Calculated properties

Within PBEsol+D3, a neutral missing phosphorus atom in Ga$_{2}$PAs [Cm, No. 8] (36-atom supercell under -0.75% (11-20) biaxial strain ({110} of the parent cubic lattice)) (remark: doubtful) is found to have a total spin moment m$_{s}$ of the cell of 0.441 Bohr magnetons and a maximum atom-resolved spin moment of 0.074 Bohr magnetons.
Within PBE+D3(BJ), a 2D form of InGaS$_{2}$ [P3m1, No. 156] (4-layer stack) is found to have a cleavage energy of 0.31 J m-2.
Boron incorporated on the carbon sublattice (site 1 of 5) in SnSi$_{4}$C$_{5}$ [P3m1, No. 156] (20% B doping) was studied in DFT (PBEsol) (remark: doubtful), where its total spin moment m$_{s}$ of the cell equals 0.199 Bohr magnetons and its maximum atom-resolved spin moment equals 0.082 Bohr magnetons.
The (11-20) facet of Ga$_{2}$CO [P3m1, No. 156] (slab thickness = 5.0 Å) was studied in DFT (PBE) (remark: doubtful), where its work function Φ equals 4.95 eV.
FeVO$_{3}$ [R3c, No. 161] was studied in DFT (r2SCAN), where its atomic volume equals 10.0 Å^3/atom.
zinc blende gallium monophosphide [F-43m, No. 216] was studied in PBE+D3(BJ) (remark: doubtful: it includes the strain energy of another functional's geometry), where its formation energy from the elements equals -0.40 eV atom⁻¹. In experiments on it, the formation enthalpy is -24.4 kcal/mol (sphalerite, 298 K, dissociation pressure).
Within DFT (r2SCAN), the (10-10) surface of VMoN2 [P-3m1] (4.8 Å film) is found to have a surface energy σ of 2.22 J m-2.
Within PET-OMAD-S (machine-learned potential), Ti$_{2}$Mo$_{2}$CN [I-4m2, No. 119] is found to have a Hill-averaged shear modulus G$_{H}$ of 88.59 GPa, an isotropic Young's modulus in the Voigt–Reuss–Hill (VRH) scheme of 229.3 GPa, an elastic tensor component C$_{11}$ of 417.4 GPa, an elastic tensor component C$_{12}$ of 130.2 GPa, an elastic tensor component C$_{13}$ of 136.8 GPa and an elastic tensor component C$_{33}$ of 178.9 GPa.
face-centered cubic iridium was studied in DFT (LDA), where its atomic volume equals 13.9 Å^3/atom. Experiment gives it a volume of 14.15 Å³/atom (diffraction).
Within PET-OMAD-S+D3(BJ) (machine-learned potential), a neutral Se vacancy (site 2 of 3) in SnSSe [P3m1] (36-atom cell, from the pure elements) is found to have a defect formation enthalpy ΔH$_{f}$ of 1.55 eV.
Within DFT (PBE), a neutral missing antimony atom in nisbite (nickel diantimonide) (24-atom supercell) is found to have an average outward movement of the atoms coordinating the defect site of 0.077 Å and a maximum host-atom displacement of 0.187 Å.
SiGe$_{5}$ [I-4m2, No. 119] was studied in DFT (r2SCAN), where its calculated energy band gap equals 0.66 eV.
Within PBE+rVV10L, the (11-20) facet of SiC$_{3}$ [R3m, No. 160] (slab thickness = 4.2 Å) is found to have an ionization energy of 4.69 eV.
Within WC, a slab model of the (100) surface of TiGeSb (approximately 7 Å thick, with Bi on the outermost Sb sites) is found to have a DOS near E$_{F}$ (about ±0.2 eV) of 0.790 states/eV per atom.
The (010) surface of KLiAu2S2 [Amm2] (5.9 Å film) was studied in DFT (PBEsol) (remark: doubtful: the cells may differ in a second way, such as a distortion that only some of them made, so their differences needn't come from the stated change), where its electron affinity equals 2.79 eV.
Within DFT (LDA), GeSiN$_{2}$O [Cc, No. 9] is found to have a minimum distance between any two atoms of 1.629 Å.
Within DFT (LDA), a neutral missing gallium atom (4-fold site) in Mg$_{2}$Ga$_{3}$AlO$_{8}$ [Imm2, No. 44] (28-atom supercell) is found to have a total spin moment m$_{s}$ of the cell of 3 Bohr magnetons and a maximum atom-resolved spin moment of 0.529 Bohr magnetons.
SrPbTiSnO6 [F-43m] was studied in revPBE (remark: doubtful: the cell and its end members may not have kept one structure), where its mixing enthalpy with respect to Fm-3m Pb$_{2}$TiSnO$_{6}$ and Fm-3m Sr$_{2}$TiSnO$_{6}$ equals -1.136 meV per atom.
The (100) facet of orthorhombic nickel monogermanide (slab thickness = 13.5 Å) was studied in DFT (PBE), where its DOS near E$_{F}$ (about ±0.2 eV) equals 0.482 states/eV per atom.
A neutral missing germanium atom (site 7 of 11) in Ge$_{11}$Si$_{4}$C [Pm, No. 6] (32-atom supercell) was studied in DFT (PBE), where its average outward movement of the atoms coordinating the defect site equals 0.291 Å and its maximum host-atom displacement equals 0.757 Å.
The (11-20) surface of AuGaAl [R-3m] (4.3 Å film) was studied in DFT (PBEsol), where its mean NN distance equals 2.584 Å, its height difference between the highest and lowest nuclei in the film equals 2.244 Å and its minimum distance between any two atoms equals 2.556 Å.
Within MEAM (force field), the (110) facet of B2 NiMn [Pm-3m, No. 221] (slab thickness = 12.2 Å) is found to have a surface energy σ of 1.04 J m-2.
Within DFT (PBE), rutile-type ruthenia is found to have a ρλ figure of merit for c-axis transport of 11.55 10⁻¹⁶ Ω m².
A neutral missing antimony atom in a sheet of BiSbTe$_{3}$ (20-atom supercell) was studied in DFT (PBEsol) (remark: doubtful: the cell, or its vacuum, may be too small for this result), where its thickness excluding van der Waals radii equals 7.652 Å, its average outward movement of the atoms coordinating the defect site equals 0.166 Å and its maximum host-atom displacement equals 0.820 Å.
The (001) facet of Ni$_{3}$Bi$_{4}$ [C2/m, No. 12] (slab thickness = 5.5 Å) was studied in DFT (PBE), where its DOS near E$_{F}$ (about ±0.2 eV) equals 0.574 states/eV per atom.
metallic silver (Ag) [Fm-3m, No. 225] was studied in DFT (PBEsol), where its compression modulus equals 120 GPa. In the lab, Ag (Fm-3m) shows a bulk modulus of 100 GPa (approximate value).
Within DFT (PBE), the (0001) facet of elemental tin (Sn) [P6$_{3}$/mmc, No. 194] (H-capped slab of thickness 7.7 Å) (remark: doubtful: the gap is so narrow that the bands may be crossed or inverted) is found to have a calculated smallest valence-to-conduction band gap at the same k-point of 0.143 eV. As measured, bulk Sn (α, Fd-3m) has a band gap of 0.0 eV (300 K).
Si substituting for Sb in Al2PSb [P-4m2] (1 in 8) was studied in rVV10, where its substitutional energy equals 0.86 eV.
The (11-20) facet of Al$_{2}$NP [R3m, No. 160] (slab thickness = 5.2 Å) was studied in hybrid DFT (HSE06), where its calculated energy band gap equals 1.70 eV.
Within DFT (PBEsol), a neutral missing lead atom in Y$_{5}$Pb$_{3}$ [P6$_{3}$/mcm, No. 193] (supercell of 32 atoms, under lead-rich conditions) is found to have a defect formation enthalpy ΔH$_{f}$ of 3.30 eV.
Silicon incorporated on the phosphorus sublattice (next to 4 Nb and 2 Ta) in Ta$_{2}$Nb$_{2}$AsP$_{3}$ [C2, No. 5] (16.7% Si doping) was studied in DFT (r2SCAN) (remark: doubtful), where its DOS near E$_{F}$ (about ±0.4 eV) equals 0.289 states/eV per atom.
Within DFT (LDA), a slab model of the (11-20) surface of TlPb (film thickness ~10 Å, {110}-oriented with respect to the parent cubic axes) is found to have a cell parameter a of 5.865 Å, a b-axis length of 5.913 Å, a mean NN distance of 3.272 Å and a thickness excluding van der Waals radii of 8.296 Å.